First-principles data

Within LAK, MgCd2HgSSe3 (space group Pm) is found to have a mh* (harmonic average over directions) of 0.331 m0 and an enthalpy of mixing ΔH_mix from the Amm2 end members Cd₃HgSSe₃ and Mg₃HgSSe₃ of 2.833 meV/atom.
PtAuAg2 (space group R3m) was studied in r2SCAN meta-GGA, where its density of states N(E) averaged over approximately EF ± 0.2 eV equals 0.333 states/eV per atom and its Fermi velocity averaged over the Fermi surface equals 9.872 10⁵ m/s.
Li₂MnSnSe₄ (space group I-4, #82) ((001) biaxial strain, ε = +3%) was studied in BLYP, where its maximum spin magnetic moment on a single atom equals 4.206 μB.
LaTaNbIr₂ (space group I-4m2, #119) was studied in PET-OMAD-S (machine-learned potential), where its Hill shear modulus equals 46.24 GPa, its isotropic Young's modulus in the Voigt–Reuss–Hill (VRH) scheme equals 126.3 GPa, its second-order elastic constant C11 equals 241.9 GPa, its second-order elastic constant C12 equals 148.1 GPa, its second-order elastic constant C13 equals 108.8 GPa and its second-order elastic constant C33 equals 212.1 GPa.
Hf₂Ti₂C (space group P-3m1, #164) was studied in MGGAC, where its density of states N(E) averaged over approximately EF ± 0.2 eV equals 0.574 states/eV per atom.
Within DFT-LDA, Zr2Sn (space group I4/mcm) is found to have a lowest zone-centre optic mode frequency (negative when imaginary) of 74.01 cm⁻¹.
SnO2 (space group Pbca) (+0.5% biaxial strain in the (001) plane) was studied in r2SCAN+rVV10, where its E(ε) − E(0) equals 0.671 meV/atom and its direction-averaged in-plane stress σip (positive for tension) equals 1.885 GPa.
Ag2MnPbS4 (space group I-42m) was studied in GGA-PBEsol, where its second-order elastic constant C44 equals 9.88 GPa and its maximum spin magnetic moment on a single atom equals 2.809 μB.
KCuSe (space group Cmcm, #63) (using the KCuS cell parameters) was studied in r2SCAN meta-GGA, where its lowest zone-centre optic mode frequency (negative when imaginary) equals 31.75 cm⁻¹, its average high-frequency dielectric constant equals 3.982 and its directionally averaged long-wavelength refractive index equals 1.995.
NiAuBi₃ (space group P2₁/m, #11) (+6.75% shear, axes [010] and [001]) was studied in HISS, where its density of states N(E) averaged over approximately EF ± 0.2 eV equals 0.342 states/eV per atom, its E(ε) − E(0) equals 3.724 meV/atom and its τ equals 0.772 GPa.
Within r2SCAN meta-GGA, γ-germanium nitride (ε = +3% along [111], all other strain components zero) is found to have a mean NN distance of 1.940 Å, a minimum first-shell coordination distance d_min of Ge of 1.905 Å and a longest center-to-vertex distance in the Ge coordination polyhedron of 2.010 Å.
Within r2SCAN meta-GGA, MgZn₃Se₂Te₂ (space group P3m1, #156) is found to have a lowest zone-centre optic mode frequency (negative when imaginary) of 35.30 cm⁻¹, a lattice thermal conductivity (κxx + κyy + κzz)/3 at room temperature of 7.777 W m⁻¹ K⁻¹, an in-plane (⊥ c) lattice thermal conductivity at room temperature of 8.365 W m⁻¹ K⁻¹ and a direction-averaged lattice contribution to the thermal conductivity at room temperature with every element isotopically pure of 8.143 W m⁻¹ K⁻¹.
KBiS2 (space group R3m) was studied in PBEsol+D3(BJ), where its formation energy equals -0.95 eV per atom.
SrCaPt₃Zn (space group R3m, #160) (-0.75% uniaxial deformation along [1-100]) was studied in DFT-LDA, where its mean atomic volume equals 18.1 Å3/atom.
Within HSE06 hybrid DFT, Ag₂BC₂ (space group I4/mmm, #139) is found to have a mean atomic volume of 12.9 Å3/atom.
SrCaMg₄Si₂Sn₂ (space group Amm2, #38) (using the SrCaMg₄Ga₂Sn₂ cell parameters) was studied in GGA-PBEsol, where its density of states N(E) averaged over approximately EF ± 0.2 eV equals 0.406 states/eV per atom.
Y2InAlS6 (space group R3) was studied in GGA-PBEsol (remark: doubtful), where its me* equals 0.72 m0.
Within DFT-LDA, rock-salt LiBr (space group Fm-3m) is found to have a theoretical band gap of 5.08 eV. Experimentally, it has a band gap of 7.6 eV (rock salt, mostly low-temperature values).
Within r2SCAN meta-GGA, MgTaPt₂ (space group P4/mmm, #123) is found to have an a-axis lattice constant of 2.873 Å, a cell parameter along the c axis of 7.665 Å, a volumetric mass density of 15.62 g/cm³ and a mean NN distance of 2.786 Å.
Al3PNSb (space group P3m1) was studied in GGA-PBEsol, where its density of states N(E) averaged over approximately EF ± 0.4 eV equals 0.230 states/eV per atom.
Within HSE06 hybrid DFT, AuRhO₂ (space group P6₃/mmc, #194) is found to have a mean atomic volume of 12.6 Å3/atom.
Within N12, AlB2-type titanium diboride is found to have a mean atomic volume of 8.3 Å3/atom. In experiments on it, the volume is 8.55 Å³/atom (diffraction).
CdYAl₄ (space group Immm, #71) was studied in GGA-PBEsol, where its lowest zone-centre optic mode frequency (negative when imaginary) equals 36.78 cm⁻¹.
Within PET-OMat-S+D3(BJ) (machine-learned potential), SrCaMgP₂ (space group Cmc2₁, #36) is found to have a mean atomic volume of 23.9 Å3/atom.
Within HSE06 hybrid DFT, ZrMoIr₆ (space group P4/mmm, #123) is found to have a theoretical band gap of 0.00 eV.
Within DFT-LDA, LiTiRuP (space group F-43m, #216) is found to have a mean atomic volume of 12.1 Å3/atom.
Ge₃SnO₈ (space group C2/m, #12) was studied in r2SCAN meta-GGA (remark: without LO-TO splitting), where its highest-frequency Γ mode without LO–TO splitting equals 828 cm⁻¹.
Within r2SCAN meta-GGA, MgZrF6 (space group Fm-3m) is found to have a theoretical smallest direct gap of 7.594 eV.
Fe5Ru (space group Cmmm) was studied in GGA-PBEsol, where its longitudinal acoustic velocity (polycrystalline average) equals 6.208 km s⁻¹, its transverse acoustic velocity vT in polycrystalline form equals 3.297 km s⁻¹ and its Debye temperature (elastic) equals 486.0 K.
TaNb₄Mo (space group Cmmm, #65) (-1% uniaxial deformation along [100]) was studied in r2SCAN meta-GGA, where its longest center-to-vertex distance in the Nb coordination polyhedron equals 3.340 Å and its average lateral strain equals 0.359 %.
Within HSE06 hybrid DFT, TaZrMo₄ (space group F-43m, #216) (using the HfZrMo₄ cell parameters) is found to have a lowest zone-centre optic mode frequency (negative when imaginary) of 127.2 cm⁻¹.
Within DD-PBE0, ZnO (zinc oxide) ((10-10) biaxial strain, ε = -1%) is found to have a theoretical smallest direct gap of 2.951 eV. In experiments on unstrained ZnO (wurtzite, P63mc), the band gap is 3.2 eV.